r2SCAN+U gives Sr₂ScWO₆ (space group P1̄) a net magnetization of 0.00 μB per atom.
r2SCAN+rVV10 predicts that Fr₂MnSe₂ (space group Ibam) has a net magnetization of 0.00 μB per atom.
r2SCAN+U gives CaNi2O4 (space group Pnma) a net magnetization of 0.29 μB per atom.
r²SCAN gives La5Sn3 (space group I4/mcm) a net magnetization of 0.41 μB per atom.
r²SCAN gives Mo₄Cr (space group I4/m) a net magnetization of 0.00 μB per atom.
r²SCAN gives Ba₂ScIrO₆ (space group Fm3̄m) a net magnetization of 0.20 μB per atom.
r²SCAN predicts that Y₈Te (space group P6̄2m) has a net magnetization of 0.00 μB per atom.
r²SCAN predicts that Ce₆Mg₂₃C (space group Fm3̄m) has a net magnetization of 0.24 μB per atom.
r²SCAN gives Ac₂MgIrO₆ (space group P2₁/c) a net magnetization of 0.10 μB per atom.
r2SCAN+U gives NiTaO4 (space group P2/c) a net magnetization of 0.17 μB per atom.
r2SCAN+rVV10 gives LiMnIn4Se8 (space group R3m) a net magnetization of 0.29 μB per atom.
r2SCAN+U predicts that LiPuO4 (space group P21/c) has a net magnetization of 0.00 μB per atom.
r²SCAN gives Sr₂RhRuO₈ (space group P1) a net magnetization of 0.00 μB per atom.
r²SCAN gives LaMn₄S₈ (space group R3̄m) a net magnetization of 0.39 μB per atom.
r²SCAN gives NpAl2 (space group Fd-3m) a net magnetization of 0.00 μB per atom. In experiments on it, the saturation moment per atom is 0.4033 μB (bulk magnetization).
r2SCAN+rVV10 gives C20H24CuN18O8 (space group P-1) a net magnetization of 0.01 μB per atom.
r2SCAN+U gives Li₃MnTaO₆ (space group C2) a net magnetization of 0.27 μB per atom.
r²SCAN predicts that Na₂LuF₆ (space group P1) has a net magnetization of 0.00 μB per atom.
r²SCAN gives SrCoZn₂Ga (space group P4/mmm) a net magnetization of 0.00 μB per atom.
r²SCAN predicts that YScFe10 (space group Pmmm) has a net magnetization of 1.99 μB per atom.
r²SCAN gives Pb₂FePuO₈ (space group Cmmm) a net magnetization of 0.00 μB per atom.
r2SCAN+rVV10 gives La₂IBr₂ (space group C2/m) a net magnetization of 0.03 μB per atom.
r²SCAN predicts that La₆YAl₂ (space group C2/m) has a net magnetization of 0.00 μB per atom.
r2SCAN+U+rVV10 gives Fe₂VBr₈ (space group C2/m) a net magnetization of 0.00 μB per atom.
r2SCAN+U gives Mg₃Cr₄(PO₄)₆ (space group P1̄) a net magnetization of 0.00 μB per atom.
r²SCAN predicts that Zr₅NiZn₄ (space group P4/mmm) has a net magnetization of 0.00 μB per atom.
r²SCAN gives Hf3Zr3CrBi2 (space group P-62m) a net magnetization of 0.29 μB per atom.
r2SCAN+U predicts that monoclinic strontium cobalt tungstate has a net magnetization of 0.00 μB per atom.
r²SCAN predicts that YSc2N (space group R-3m) has a net magnetization of 0.00 μB per atom.
r2SCAN+U predicts that Li4Cu3AcF12 (space group Im-3) has a net magnetization of 0.10 μB per atom.
r²SCAN predicts that Zr₂Ti (space group Cmcm) has a net magnetization of 0.00 μB per atom.
r²SCAN gives Li₄PaS₅ (space group I4/m) a net magnetization of 0.10 μB per atom.